Simulation summary

When La₂Ir₃Ge₅ (Ibam, No. 72) (unit cell chosen so that c < a < b) is calculated with r2SCAN, the cell length a is 10.263 Å, the unit-cell parameter b is 12.061 Å and the c is 6.125 Å.
When a (110) superlattice of rutile TiO2 and ZrO2 (2 and 2 cation planes in turn, stress-free, space group P-1, the ideal rutile cell's axes a ≤ b) is calculated with PBEsol (remark: not checked against measurements), the a-axis length is 4.750 Å, the unit cell parameter b is 4.758 Å, the c is 3.125 Å, the volume per f.u. is 35.29 Å3 and the largest cell-angle deviation Δθ_max from 90° is 1.7 °.
When RP-structured Ca₂HfO₄ ((001) thin film, 0% biaxial epitaxial strain, Pbca symmetry, a ≤ b along the ideal Ruddlesden-Popper cell axes) is calculated with r2SCAN+rVV10 (remark: not checked against measurements), the a-axis length is 4.018 Å, the unit cell parameter b is 4.018 Å, the c is 11.815 Å, the volume per f.u. is 95.40 Å3 and the mean bridging-anion bond angle between neighbouring octahedra is 148.2 °.
As measured, HfRh (Pm-3m) has a = 3.227 Å (diffraction). When B2 HfRh is calculated with r2SCAN (remark: the lattice has imaginary phonons at 295 K in one or more functionals), the cell length a is 3.254 Å.
When wurtzite Al0.67Sc0.33N with Y on 16.7% of the cation sites ((0001) film at -1% biaxial strain, one quasi-random Al24Sc16Y8N48 cell) is calculated with r2SCAN (remark: not checked against measurements), the cell length a is 3.370 Å and the lattice parameter c is 5.110 Å.
We ran PBEsol on Si (Fd-3m) (under a constant hydrostatic tension of 2 GPa) and found that its cell length a is 5.477 Å.
We ran r2SCAN+rVV10 on wurtzite GaN containing 16.7 at.% boron relative to total cations ((0001) film, +2% biaxial strain, one Ga₄₀B₈N₄₈ SQS) (remark: not checked against measurements) and found that its cell length a is 3.132 Å and its lattice parameter c is 4.972 Å.
We ran PBEsol on polar orthorhombic (Pca21) HfO2 with Gd on 6.25% of the cation sites and compensating vacancies on 1.56% of the O sites ((001) film at -2% biaxial strain, one quasi-random Hf30Gd2O63 cell) (remark: not checked against measurements) and found that its cell length a is 5.142 Å, its b-axis lattice parameter is 4.935 Å and its lattice parameter c is 5.145 Å.
When zinc blende GaN co-doped with 25% Mg and 25% Si on the cation sites (zero stress, one Ga₂₄Mg₁₂Si₁₂N₄₈ special quasirandom structure (SQS)) is calculated with r2SCAN (remark: not checked against measurements), the cell length a is 4.456 Å.
We ran r2SCAN+rVV10 on Gd-doped polar orthorhombic ZrO₂ (Pca2₁) with Gd on 6.25% of cation sites and charge-compensating vacancies on 1.56% of O sites ((001) film, -3% biaxial strain, one Zr₃₀Gd₂O₆₃ SQS) (remark: not checked against measurements) and found that its cell length a is 5.118 Å, its b-axis lattice parameter is 4.935 Å and its lattice parameter c is 5.233 Å.
We ran r2SCAN+rVV10 on Al/F co-substituted anatase TiO₂ with 1 Al on the Ti sublattice and 1 F on the O sublattice per 16 f.u. (minimum-energy configuration among those sampled, fully optimized, Pm symmetry, axes as in undistorted anatase, ordered a ≤ b) (remark: not checked against measurements) and found that its a-axis length is 3.768 Å, its unit cell parameter b is 3.771 Å, its c is 9.502 Å and its volume per f.u. is 33.75 Å3.
We ran r2SCAN+rVV10 on RP-structured Sr₃Ti₂O₇ ((001) film clamped to the lattice of SrRuO3, space group I4/mmm, the ideal Ruddlesden-Popper cell's axes a ≤ b) (remark: not checked against measurements) and found that its a-axis length is 3.910 Å, its unit cell parameter b is 3.910 Å, its c is 20.228 Å, its volume per f.u. is 154.60 Å3 and its mean bridging-anion bond angle between neighbouring octahedra is 178.6 °.
We ran LDA on Sc-doped polar orthorhombic ZrO₂ (Pca2₁) with Sc on 6.25% of cation sites and charge-compensating vacancies on 1.56% of O sites ((001) film, -3% biaxial strain, one Zr₃₀Sc₂O₆₃ SQS) (remark: not checked against measurements) and found that its cell length a is 5.045 Å, its b-axis lattice parameter is 4.865 Å and its lattice parameter c is 5.153 Å.
When Gd-doped polar orthorhombic ZrO₂ (Pca2₁) with Gd on 6.25% of cation sites and charge-compensating vacancies on 1.56% of O sites (zero stress, one Zr₃₀Gd₂O₆₃ special quasirandom structure (SQS)) is calculated with r2SCAN+rVV10 (remark: not checked against measurements), the cell length a is 5.277 Å, the b-axis lattice parameter is 5.088 Å and the lattice parameter c is 5.124 Å.
In experiments on Sc3Rh5B2 (P4/mbm), a = 9.419, c = 3.085 Å. We ran r2SCAN on Sc3Rh5B2 (P4/mbm) and found that its cell length a is 9.447 Å and its c is 3.091 Å.
When wurtzite Al₀.₈₃Sc₀.₁₇N containing 16.7 at.% lanthanum relative to total cations (zero stress, one Al₃₂Sc₈La₈N₄₈ special quasirandom structure (SQS)) is calculated with r2SCAN (remark: not checked against measurements), the cell length a is 3.333 Å and the lattice parameter c is 5.210 Å.
We ran LDA on a superlattice of alternating (111) layers of perovskite SrTiO₃ and CaTiO₃ (repeated bilayers of 3 and 1 cation planes, free of stress, P1 symmetry, pseudocubic axes a, b, c from shortest to longest) (remark: not checked against measurements; its symmetry isn't settled) and found that its a-axis length is 3.815 Å, its unit cell parameter b is 3.833 Å, its c is 3.858 Å, its volume per f.u. is 56.41 Å3, its mean bridging-anion bond angle between neighbouring octahedra is 165.1 ° and its largest cell-angle deviation Δθ_max from 90° is 0.2 °.
We ran PBEsol on the perovskite phase of SrTiO₃ ((110) film at +3% biaxial strain, space group Cc, pseudocubic axes a ≤ b) (remark: not checked against measurements) and found that its a-axis length is 3.921 Å, its unit cell parameter b is 3.921 Å, its c is 4.010 Å, its volume per f.u. is 61.57 Å3, its mean bridging-anion bond angle between neighbouring octahedra is 168.2 ° and its largest cell-angle deviation Δθ_max from 90° is 2.6 °.
When wurtzite Al₀.₇₅Sc₀.₂₅N containing 50 at.% gallium relative to total cations (zero stress, one Ga₂₄Sc₁₂Al₁₂N₄₈ special quasirandom structure (SQS)) is calculated with LDA, the cell length a is 3.223 Å and the lattice parameter c is 5.094 Å.
When wurtzite GaN containing 41.7 at.% scandium relative to total cations ((0001) film, +2% biaxial strain, one Ga₂₈Sc₂₀N₄₈ SQS) is calculated with PBEsol (remark: not checked against measurements), the cell length a is 3.398 Å and the lattice parameter c is 5.031 Å.
As measured, BaPd2As2 (P4/mmm) has a = 4.344, c = 5.754 Å (CeMg2Si2-type, primitive tetragonal, powder XRD). We ran r2SCAN on CeMg2Si2-type BaPd₂As₂ and found that its cell length a is 4.372 Å and its c is 5.828 Å.
When TiO₂ anatase (epitaxial (112) film at +1% misfit strain, C2/c symmetry, axes referred to the undistorted anatase cell, a ≤ b) is calculated with r2SCAN+rVV10 (remark: not checked against measurements), the a-axis length is 3.780 Å, the unit cell parameter b is 3.780 Å, the c is 9.583 Å, the volume per f.u. is 34.22 Å3 and the largest cell-angle deviation Δθ_max from 90° is 1.0 °.
We ran r2SCAN+rVV10 on Pca2_1 ZrO₂:(Y,Sc) with 6.25% Y and 6.25% Sc on the cation sublattice and 3.12% charge-compensating V_O on the O sublattice (zero stress, one Zr₂₈Y₂Sc₂O₆₂ special quasirandom structure (SQS)) (remark: not checked against measurements; a more distorted form of the stress-free polar phase is lower) and found that its cell length a is 5.263 Å, its b-axis lattice parameter is 5.075 Å and its lattice parameter c is 5.121 Å.
When planar-constrained hexagonal h-AlN with 25% of the cations replaced by Mg and 8.33% by Mo (zero stress, one Al₃₂Mg₁₂Mo₄N₄₈ special quasirandom structure (SQS)) is calculated with PBEsol (remark: not checked against measurements), the cell length a is 3.393 Å and the lattice parameter c is 4.222 Å.
When Pca2₁ ZrO₂ with 12.5% Te on the cation sites (zero stress, one Zr₂₈Te₄O₆₄ special quasirandom structure (SQS)) is calculated with PBEsol (remark: not checked against measurements), the cell length a is 5.308 Å, the b-axis lattice parameter is 5.081 Å and the lattice parameter c is 5.085 Å.
When Pca2_1 ZrO₂:(La,Gd) with 3.12% La and 3.12% Gd on the cation sublattice and 1.56% charge-compensating V_O on the O sublattice (zero stress, one Zr₃₀LaGdO₆₃ special quasirandom structure (SQS)) is calculated with PBEsol (remark: not checked against measurements), the cell length a is 5.275 Å, the b-axis lattice parameter is 5.069 Å and the lattice parameter c is 5.106 Å.
We ran r2SCAN+rVV10 on rutile TiO₂ with 1 Ti replaced by Zn and 1 by W in a supercell of 8 formula units (energetically most favorable arrangement found, stress-free monoclinic cell (Cm), referred to ideal rutile axes with a ≤ b) (remark: not checked against measurements; functionals give different space groups) and found that its a-axis length is 4.614 Å, its unit cell parameter b is 4.614 Å, its c is 2.977 Å, its volume per f.u. is 31.68 Å3 and its largest cell-angle deviation Δθ_max from 90° is 0.8 °.
When Be-Sn co-doped wurtzite GaN with 4.17% Be and 4.17% Sn on the cation sites (zero stress, one Ga₄₄Be₂Sn₂N₄₈ special quasirandom structure (SQS)) is calculated with PBEsol (remark: not checked against measurements), the cell length a is 3.181 Å and the lattice parameter c is 5.182 Å.
We ran r2SCAN+rVV10 on wurtzite GaN with Be on 18.8% of the cation sites and compensating vacancies on 6.25% of the N sites (stress-free, one quasi-random Ga39Be9N45 cell) (remark: not checked against measurements) and found that its cell length a is 3.139 Å and its lattice parameter c is 5.099 Å.
When zinc blende AlN co-doped with 8.33% Zn and 4.17% Ta on the cation sites (zero stress, one Al₄₂Zn₄Ta₂N₄₈ special quasirandom structure (SQS)) is calculated with LDA (remark: not checked against measurements), the cell length a is 4.378 Å.
We ran PBEsol on Ca-doped polar orthorhombic ZrO₂ (Pca2₁) with Ca on 3.12% of cation sites and charge-compensating vacancies on 1.56% of O sites ((111) film, 0% biaxial strain, one Zr₃₁CaO₆₃ SQS) (remark: not checked against measurements) and found that its cell length a is 5.258 Å, its b-axis lattice parameter is 5.057 Å and its lattice parameter c is 5.090 Å.
We ran r2SCAN on polar orthorhombic (Pca21) ZrO₂ with N on 3.12% of the anion sites and compensating vacancies on 1.56% of the O sites (-2% biaxially strained (001) film, modeled with a cell of Zr₃₂O₆₁N₂) (remark: not checked against measurements) and found that its cell length a is 5.176 Å, its b-axis lattice parameter is 4.973 Å and its lattice parameter c is 5.183 Å.